[PBE] Ag9Tl5Se6 (space group P312, No. 149): cell volume per atom = 25.4 Å^3/atom
[r2SCAN] Rb4CO2(C2O4)2 (space group P2/m): cell volume per atom = 17.1 Å^3/atom
[r2SCAN+rVV10] PbKPS4 (space group Pnma, No. 62): cell volume per atom = 25.5 Å^3/atom; vs experiment: volume = 26.24 Å³/atom (diffraction)
[r2SCAN+rVV10] CrAlLaS4 (space group I4/mcm, No. 140): cell volume per atom = 23.1 Å^3/atom
[r2SCAN+U] Cr2RbSbO6 (space group Cmcm, No. 63): cell volume per atom = 16.0 Å^3/atom
[r2SCAN+rVV10] chrisstanleyite (Pd3Ag2Se4): cell volume per atom = 19.1 Å^3/atom
[PBE] alpha-cristobalite silica: cell volume per atom = 15.3 Å^3/atom; vs experiment: volume = 14.36 Å³/atom (301 K, diffraction)
[r2SCAN+rVV10] LaCa2Br6 (space group P21/m, No. 11): cell volume per atom = 33.0 Å^3/atom
[r2SCAN+rVV10] ZrLi2Cs2Se4 (space group C222, No. 21): cell volume per atom = 31.2 Å^3/atom
[r2SCAN] AuUSi (space group P-6m2, No. 187): cell volume per atom = 21.3 Å^3/atom; vs experiment: volume = 20.18 Å³/atom (diffraction)
[r2SCAN] PtScSi2 (space group Pnma, No. 62): cell volume per atom = 17.0 Å^3/atom
[r2SCAN] Pt2K3RbC4 (space group P63mc, No. 186): cell volume per atom = 24.3 Å^3/atom
[r2SCAN+U] Fe2LiNaO4 (space group Cm, No. 8): cell volume per atom = 9.8 Å^3/atom
[r2SCAN] α-silver gallium oxide: cell volume per atom = 12.0 Å^3/atom; vs experiment: AgGaO2 (Pna21): volume = 13.59 Å³/atom (293 K, diffraction)
[r2SCAN] OsGd2B6 (space group Pbam, No. 55): cell volume per atom = 10.9 Å^3/atom
[r2SCAN] Al3Fe5W2 (space group R-3m, No. 166): cell volume per atom = 12.8 Å^3/atom
[r2SCAN] MnLiRbO2 (space group Amm2, No. 38): cell volume per atom = 15.1 Å^3/atom
[PBE] PtTaSi (space group P4/nmm, No. 129): cell volume per atom = 15.7 Å^3/atom
[r2SCAN] Sr2FeMoO6 (space group P4/mmm): cell volume per atom = 12.3 Å^3/atom; vs experiment: Sr2FeMoO6 (I4/mmm): volume = 12.28 Å³/atom (diffraction)
[r2SCAN+U] Fe2NaF7 (space group C2/c, No. 15): cell volume per atom = 14.2 Å^3/atom
[r2SCAN+rVV10] ScCuSrSe3 (space group Cmcm, No. 63): cell volume per atom = 22.3 Å^3/atom
[r2SCAN] KIn4 (space group I4/mmm): cell volume per atom = 29.9 Å^3/atom
[r2SCAN+rVV10] GdCuGa3 (space group I4mm): cell volume per atom = 17.6 Å^3/atom; vs experiment: volume = 17.87 Å³/atom (293 K, diffraction)
[HSE06] InLu2F7 (space group Cmm2, No. 35): cell volume per atom = 17.0 Å^3/atom
[r2SCAN] Fe2CaO2S2 (space group C2/c, No. 15): cell volume per atom = 19.2 Å^3/atom
[r2SCAN] Ti2Zr3CSb3 (space group P63/mcm, No. 193): cell volume per atom = 18.5 Å^3/atom
[r2SCAN] Cd2K2O3 (space group P21/c, No. 14): cell volume per atom = 18.2 Å^3/atom; vs experiment: volume = 18.24 Å³/atom (diffraction)
[r2SCAN] La3RuO4N2 (space group Pc): cell volume per atom = 15.0 Å^3/atom
[r2SCAN] RuNb2B2H (space group P4/mbm, No. 127): cell volume per atom = 10.2 Å^3/atom
[r2SCAN+rVV10] GaNaBr2Cl2 (space group Fmm2, No. 42): cell volume per atom = 28.8 Å^3/atom
[PBE] Pd3LuS4 (space group Pm-3n, No. 223): cell volume per atom = 18.6 Å^3/atom
[r2SCAN] cubic perovskite KMnF3 (space group Pm-3m): cell volume per atom = 14.7 Å^3/atom; vs experiment: volume = 14.65 Å³/atom (293 K, diffraction)